r2SCAN meta-GGA predicts that Nb1 O1 in Pm-3m has a current spin polarization P (majority minus minority) of 0.00 %, a min. plasma freq. over all directions of 5.25 eV, a plasma frequency maximized over polarization directions of 5.25 eV, a ρλ of 11.4 10⁻¹⁶ Ω m², a ρ0λ along the optimal transport axis of 11.4 10⁻¹⁶ Ω m² and a ρλ along the worst axis of 11.4 10⁻¹⁶ Ω m².
the Bethe-Salpeter equation for an X-ray absorption spectrum (on r2SCAN's bands) predicts that Nd3TaO7 in Cmcm has a Bethe–Salpeter O 1s photoabsorption cross section at the lowest-energy peak of 1.38 Mb.
Boltzmann equation in the hybrid HSE06 predicts that geikielite (MgTiO3) in R-3 has a κC/(κP + κC) at room temperature (phonon BTE, HSE06) of 5.21 %, a ratio of largest to smallest principal lattice thermal conductivity at room temperature from the phonon Boltzmann equation at the HSE06 level of 1.10, a LTC in the most thermally resistive direction at room temperature from the phonon Boltzmann equation at the HSE06 level of 10.48 W/(m K), an average fractional linewidth Γ/ω at room temperature from the HSE06 phonon BTE of 1.92 % and a Tr(κph)/3 at room temperature at the HSE06 level of 11.14 W/(m K). In experiments on MgTiO3 (R-3), the thermal conductivity is 6.7 W/(m K) (ceramic, 298 K, 1.7% porosity).
r2SCAN meta-GGA gives Fe4 Si2 Zr1 in Pnnm a formation energy from the elements of -0.41 eV per atom.
r2SCAN, Reuss's bound at 300 K gives L11 NiCu in R-3m a r2SCAN Reuss-averaged bulk modulus at room temperature of 180.4 GPa.
r2SCAN meta-GGA predicts that Ba1 Ge5 in Imma has a vF (rms) of 9.63 10⁵ m/s, a ħω_p,a of 7.73 eV, an unscreened plasma frequency along b of 1.81 eV and an unscreened plasma frequency along c of 2.69 eV.
r2SCAN meta-GGA gives N2 O1 Zr6 (11-21) in P-31m a surface energy σ of 1.68 J/m^2.
r2SCAN, with independent particles predicts that CaNbN2 in R-3m has a film extinction coefficient at 193 nm of 1.53, a 193 nm refractive index (RI) of the film of 2.85 and a film thickness required to reach an optical density of 3 at 193 nm of 66 nm.
r2SCAN meta-GGA predicts that Gd3 Mg1 O1 in Pm-3m has a degree of cancellation of the positive thermal expansivity contribution by negative-γ phonon modes at room temperature (r2SCAN meta-GGA) of 2 % and a direction-averaged CLTE at room temperature (full QHA with r2SCAN) of 13.9 ×10⁻⁶ K⁻¹.
r2SCAN+rVV10, from the Fermi surface predicts that HfZrS2 in R-3m has a direction-averaged plasma frequency of 8.49 eV.
time-dependent r2SCAN predicts that As3 O7 Ru1 in C222_1 has a main EELS peak energy (TDDFT) of 24.0 eV.
r2SCAN+rVV10 gives Ag1 Li3 S2 in Ibam a formation energy from the elements of -1.15 eV per atom.
strained cells' stresses (r2SCAN) predicts that Al1 As1 Se1 Zn1 in R3m has a longitudinal elastic constant cl (input to AMSET) of 120 GPa.
r2SCAN meta-GGA gives C2 W1 Y1 (102) in Pnma a surface energy σ of 1.92 J/m^2.
DFT (PBEsol) gives C1 Fe2 Si2 Y2 in C2/m a ρ of 5.68 g/cm3, an E_compound − E_competing phases of -79 meV atom⁻¹ and a DOS(EF) of 0.46 per eV per atom.
r2SCAN meta-GGA gives the (10-10) surface of Ni2ZnSi2 in P-3m1 (no spin) a surface energy σ of 1.46 J/m^2.
r2SCAN+rVV10 predicts that In5 Pb1 Sb3 Te1 in P1 has a net magnetization of 0.00 Bohr magnetons per atom.
r2SCAN meta-GGA gives B3 Nb1 V1 (170) in Cmcm an E_vac − EF of 4.47 eV.
r2SCAN meta-GGA gives chalcopyrite AgGaS2 in I-42d a calculated electronic band gap of 1.57 eV. Measurements on it find a band gap of 2.64 eV (optical absorption edge).
r2SCAN meta-GGA gives Mn1 Sn4 Ti1 in P6_222 an average volume per atom of 21.9 Å3/atom.
r2SCAN meta-GGA predicts that In2Ti2O7 in C2/m has a formation energy from the elements of -2.62 eV per atom.
phonons alone in r2SCAN, at 300 K gives V in Im-3m an electron mean free path λ at room temperature (r2SCAN, with any SOC correction) of 1.5 nm and a r2SCAN electron-phonon resistivity at room temperature, SOC-corrected where applicable of 27.69 μΩ·cm.
HSE06 hybrid DFT predicts that I2 Nb1 Se2 in C2/m has a calculated electronic band gap of 1.79 eV.
r2SCAN meta-GGA predicts that Cs12 Rb1 in Im-3 has an average volume per atom of 122.9 Å3/atom.
r2SCAN+rVV10 predicts that L10 PdPt in P4/mmm has a ρ of 16.83 g/cm3, an E_compound − E_competing phases of 7 meV atom⁻¹, a crystal binding energy relative to isolated atoms of 5.32 eV per atom and a DOS(EF) of 1.65 per eV per atom.
HSE06 hybrid DFT predicts that 2H-GaP has a calculated minimum direct band gap of 2.20 eV. In the lab, GaP (P63mc) shows a band gap of 2.19 eV (nanostructure, film, 10 K, photoluminescence excitation).
r2SCAN meta-GGA gives Ca1 O6 Ru2 (0001) in P-31m an ionization potential of 6.42 eV.
r2SCAN meta-GGA gives Al2 B6 Sc1 in P6/mmm a formation energy from the elements of -0.34 eV per atom.
r2SCAN meta-GGA gives Cd4 O5 Zn1 in I-4 a lattice thermal conductivity κa at room temperature from r2SCAN BTE calculations of 8.01 W/(m K), a lattice thermal cond. κ_latt ∥ b (T = 300 K, r2SCAN, Boltzmann eq.) of 8.01 W/(m K), a lattice thermal conductivity κL in the c direction at room temperature from the phonon BTE with the r2SCAN functional of 7.49 W/(m K), a phonon MFP at 50% of cumulative κL at room temperature from the Boltzmann transport equation with r2SCAN of 59.9 nm, an average lattice thermal conductivity κL at room temperature without isotope scattering (Boltzmann transport equation, r2SCAN) of 8.00 W/(m K) and a four-phonon contribution to the total scattering rate of heat-carrying phonons at room temperature (r2SCAN) of 14.4 %.
r2SCANh, of the electrons alone, at long wavelengths predicts that kesterite Ag2ZnGeS4 has a n_max − n_min of 0.054 and a refractive index of 2.434.
r2SCAN+rVV10 predicts that the (0001) surface of Ga2TeS in P3m1 has a surface energy σ of 0.08 J/m^2.
r2SCAN meta-GGA predicts that Hg1 Si2 Sr5 in I4/mcm has a net magnetization of 0.00 Bohr magnetons per atom.